According to MACE-MPA-0 (machine-learned potential), AgMg5 (space group P-62m) has a volume of 21.1 Å³/atom.
At the PBEsol level, magnesium silicon nitride (space group R3m) shows a volume of 10.8 Å³/atom.
According to LDA, MgPt2Zn3 (space group P6/mmm) has a volume of 15.4 Å³/atom.
According to r²SCAN, AlGa4PAs4 (space group R3m) (at a pressure of 2 GPa) has a volume of 21.7 Å³/atom.
At the LDA level, AuCu3-type LaPb3 shows a volume of 28.1 Å³/atom. Measurements on it find a volume of 29.52 Å³/atom (diffraction).
According to r²SCAN, YScCu2O4 (space group P-3m1) has a volume of 14.0 Å³/atom.
At the rSCAN level, cesium peroxide (space group Immm) shows a volume of 26.2 Å³/atom. Experimentally, CsO (Immm) has a volume of 26.11 Å³/atom (diffraction).
According to TM, HfPb2 (space group Cmcm) has a volume of 24.4 Å³/atom.